Compound, Symmetry, Case, observed, Functional, Remark, Result
rock-salt LaN, -, -, -, "r²SCAN with the gap of HSE06, with independent particles", -, extinction coefficient κ of the film at a wavelength of 365 nm 0.71; thin-film refractive index (n) at λ = 365 nm 2.48
Y5Au2Si2, Cmce, (201) surface, -, r2SCAN meta-GGA, -, specific surface energy 1.20 J/m2
CuVO(SeO3)2, No. 14, -, volume = 13.36 Å³/atom (diffraction), r²SCAN+U, -, V/N 13.6 Å^3/atom
CoSn-type NiIn, -, -, -, r2SCAN meta-GGA, -, "proportion of the positive part of the thermal expansion coefficient α at 300 K cancelled by phonons with Grüneisen parameter γ < 0, from the r2SCAN functional 0.00 %; r2SCAN full-QHA average linear CTE at 300 K 12.5 ×10⁻⁶ K⁻¹; thermal stress σ_th per kelvin on Si (α from r2SCAN) 1.92 MPa/K"
Zr3N, No. 167, -, -, "phonons alone in r²SCAN, at 300 K", -, "r2SCAN electron mean free path at 300 K, including any spin-orbit correction 2.6 nm; electron-phonon resistivity ρ_e-ph at T = 300 K 65.48 μΩ cm"
MnGaGe, No. 129, (0 0 1) surface, -, r2SCAN meta-GGA, -, specific surface energy 1.09 J/m2
FeSi2, Cmce, -, density = 4.74 g/cm³, r2SCAN meta-GGA, -, ρ_calc 5.08 g/cm³; formation energy ΔE_cp relative to the most competing phases -98 meV per atom; cohesive energy of the solid 4.95 eV atom⁻¹
ordered Mg0.5Zn0.5Te, No. 115, -, -, "AMSET without the carriers' screening of phonons (r²SCAN's bands fitted to HSE06's, with spin-orbit coupling)", -, "fraction of hole scattering due to polar phonons in the pure crystal at 900 K 91 %; p-type power factor anisotropy at 900 K (AMSET, best-axis peak over worst-axis value at the same doping) 1.2; doping-optimised p-type AMSET power factor along the most favourable axis at 900 K 14.6 μW/(cm K²); electrical conductivity σ computed with AMSET for 10¹⁹ cm⁻³ hole doping at 900 K 15 S/cm; hole mobility at p = 10¹⁹ cm⁻³ and 900 K (AMSET) 9 cm²/(V s)"
Y3Ni4Ga4, No. 71, -, -, r2SCAN meta-GGA, -, "r2SCAN full-QHA average linear CTE at 300 K 14.6 ×10⁻⁶ K⁻¹; proportion of the positive part of the thermal expansion coefficient α at 300 K cancelled by phonons with Grüneisen parameter γ < 0, from the r2SCAN functional 1 %"
spinel MgIn2O4, -, -, -, r2SCAN meta-GGA, -, ρ_calc 5.90 g/cm³; formation energy ΔE_cp relative to the most competing phases 39 meV per atom; cohesive energy of the solid 4.69 eV atom⁻¹
YTa2Ru3, No. 164, spin-orbit: if heavy, -, "Eliashberg theory (on r²SCAN's linear response, with PBEsol's spin-orbit correction)", -, "intrinsic coherence length ξ_0 (r²SCAN, SOC-corrected where applicable) 86 nm; relative spread of the superconducting gap over the Fermi surface (r2SCAN, with any SOC correction) 100 %; λ⟨ω²⟩ (r2SCAN, with any SOC correction) 146 meV²"
LaScGe2O7, No. 14, -, -, r2SCAN meta-GGA, -, bulk modulus B_0 106 GPa
ordered CdTe0.75S0.25, No. 31, -, -, r²SCAN+rVV10, -, shear modulus 14 GPa; Young's modulus E 38 GPa
CsKTe, No. 129, -, -, strained cells' stresses (r²SCAN+rVV10), -, longitudinal modulus M passed to AMSET 22 GPa
In5P3S3, No. 25, -, -, "HSE06 with spin-orbit coupling where it matters, over all directions", -, m_e* 0.17 m₀
Nb3Pd, No. 223, (2 1 1) surface, -, r2SCAN meta-GGA, -, E_vac − E_F 3.95 eV
FeCoP, Pnma, (001) surface, -, r2SCAN meta-GGA, -, E_vac − E_F 4.48 eV
NaNbO3, R3c, -, -, "Meep, on r²SCAN with the gap of HSE06", -, metalens zone efficiency at 532 nm 38.4 %
laitakarite (Bi4Se3), R-3m, -, volume = 30.08 Å³/atom (diffraction), optB86b-vdW, -, V/N 30.5 Å^3/atom
CuPt-ordered Ga2AsP, R3m, -, -, "full matrix elements in PBEsol, on HSE06's bands", not converged, mobility of electrons from a full-matrix-element calculation 1800 cm²/(V s)
ScNb3C4, C2/m, -, -, r2SCAN meta-GGA, -, V/N 11.4 Å^3/atom
Fe2Ni5, No. 15, (2 0 1) surface, -, r2SCAN meta-GGA, -, specific surface energy 2.11 J/m2
CrVO3, No. 161, start: r²SCAN, -, DFT (r²SCAN), -, band gap of the r2SCAN starting point for G0W0 0.90 eV
Sc2CdN, No. 63, -, -, "r²SCAN, quasi-harmonic to first order", -, "r²SCAN orientation-averaged coefficient of linear thermal expansion at 300 K 11.04 ×10⁻⁶ K⁻¹; mean linear CTE (300–1000 K, r2SCAN) 12.2 ×10⁻⁶ K⁻¹; mode-averaged Grüneisen parameter at 300 K calculated with the r²SCAN functional 1.49; r2SCAN thermal pressure coefficient at 300 K 3.27 MPa/K"